First-principles data

## Au1 Cu2 Ga1 Se4 (I-42m)
DFT (PBEsol) results
density of states within about 0.2 eV of the Fermi energy: 0.606 states/eV per atom

## niobium ditelluride (NbTe2) (P6_3/mmc), -1% biaxial strain parallel to (0001)
r²SCAN+D3(BJ) results
cell volume per atom: 26.3 Å³/atom
experiment: unstrained NbTe2 (C2/m): volume 26.20 Å³/atom (diffraction)

## Al5 Co2 Pt2 Rh1 (P4/mmm)
DFT (PBEsol) results
net spin moment: 0.07 μ_B/atom

## Ga7 In1 S1 Se7 (P3m1)
rev-vdW-DF2 results
CBM effective mass: 0.10 mₑ

## Ir2 Mn1 Ta1 (Pmmm), +1.5% biaxial strain parallel to (001)
r²SCAN-L results
remark: not the ground state
calculated bandgap energy: 0.00 eV

## CsLaGe2O6 (P4/mmm)
vdW-DF-cx results
density of states within about 0.2 eV of the Fermi energy: 0.141 states/eV per atom

## RbNaMgCdBi2 (Pmm2)
DFT (PBEsol) results
formation enthalpy: -0.36 eV/atom

## Cr1 N5 V1 W3 (R3m)
PET-OMat-S (machine-learned potential) results
remark: not the ground state; without LO-TO splitting
ω_max(Γ): 634 cm^-1

## H1 Na1 O1 (P4/nmm)
r²SCAN+D3(BJ) results
formation enthalpy: -1.48 eV/atom
experiment: H1 Na1 O1 (rhombic, Cmcm): formation enthalpy -425 kJ/mol (298 K)

## Cu1 Eu1 F1 S1 (P4/nmm)
SevenNet-l3i5 (machine-learned potential) results
formation enthalpy: -2.04 eV/atom

## SrHg5Bi4 (P-3m1)
DFT (PBEsol) results
cell volume per atom: 30.4 Å³/atom

## C3H6N2S (P21/c), at 0.5 GPa
r²SCAN+D3(BJ) results
remark: doubtful: two programs disagree under rVV10
c-axis length: 10.87 Å

## Mo2 O8 W1 (P-3m1)
r²SCAN+rVV10 results
formation enthalpy: -2.10 eV/atom

## Mg3Cd2ZnTe6 (P-4m2), +0.5% uniaxial strain along [001]
DFT (r2SCAN) results
cell volume per atom: 33.4 Å³/atom

## Fe3As2O8 (P-1), -2% biaxial strain in the (001) plane
DFT (r2SCAN) results
calculated bandgap energy: 0.51 eV

## Ba1 F5 Pd1 (Immm), +0.5% biaxial strain parallel to (001)
DFT (r2SCAN) results
density of states within about 0.2 eV of the Fermi energy: 0.088 states/eV per atom
total energy per atom referenced to zero strain: 0.172 meV atom⁻¹
average of the two in-plane principal stresses (tension taken as positive): 0.817 GPa

## Rb2ZnCl2Br2 (I4/mmm)
DFT (PBEsol) results
calculated bandgap energy: 2.81 eV

## Al2Pt3Cu2 (R3m)
EAM (force field) results
remark: doubtful: it relaxed to a cell whose proportions differ from the given one's by over 8%
frequency of the lowest Γ-point optical mode (negative values denote imaginary frequencies): 30.49 cm^-1

## Fe5 Hf4 Sc1 (P4/mmm)
MACE-MPA-0 (machine-learned potential) results
formation enthalpy: -0.28 eV/atom

## YCuO3 (R-3c)
DFT (r2SCAN) results
a: 5.417 Å
c-axis length: 12.53 Å
theoretical density: 6.274 g cm⁻³
mean nearest-neighbour (NN) spacing: 1.998 Å
shortest O–neighbor distance in the first coordination shell: 1.937 Å
largest O–ligand distance in the first coordination shell: 1.937 Å

## Cd1 Mg1 Se2 (R-3m)
DFT (PBEsol) results
formation enthalpy: -0.85 eV/atom

## CdPb4S4Se (R3m), +1.5% uniaxial strain along [11-20]
DFT (r2SCAN) results
remark: doubtful
CBM effective mass: 0.19 mₑ

## K1 Np2 Te6 (Immm)
hybrid DFT (HSE06) results
density of states within about 0.2 eV of the Fermi energy: 0.315 states/eV per atom

## Mo2 S2 Se1 Te1, 2D sheet
GW (G₀W₀@r²SCAN) results
optical absorption of the free-standing film at λ = 589 nm: 0.541 %
optical absorption of the free-standing film at λ = 193 nm: 15.88 %

## Hf2Ni2AlAs (I-42d), +2% uniaxial strain along [001], other dimensions held
GW (G₀W₀@HSE06) results
calculated Eg (direct): 1.091 eV

## In1 Mn1 Ti2 (P4/mmm), pressurized to 2 GPa
DFT (r2SCAN) results
relative volume change: -1.401 %

## Se (C2/c), +0.5% biaxial strain in the (001) plane
LC-ωPBE results
calculated Eg (direct): 6.774 eV
experiment: unstrained Se (P3221): smallest direct gap 1.95 eV (at an unstated temperature)

## FeO (P63/mmc), spins up-up-down
DFT (LDA) results
net spin moment: 0.62 μ_B/atom

## Ge3 Pd2 (P6_3/mmc)
DFT (PBEsol) results
remark: without LO-TO splitting
ω_max(Γ): 223 cm^-1

## Pt3 Ta1 (Pm-3m)
DFT (LDA) results
frequency of the lowest Γ-point optical mode (negative values denote imaginary frequencies): 107.2 cm^-1

## Zr4MoC4 (I4/m)
WC results
remark: doubtful: it includes the strain energy of another functional's geometry
formation enthalpy: -0.75 eV/atom

## C4H8N2O2S (P-1)
rVV10 results
calculated bandgap energy: 2.34 eV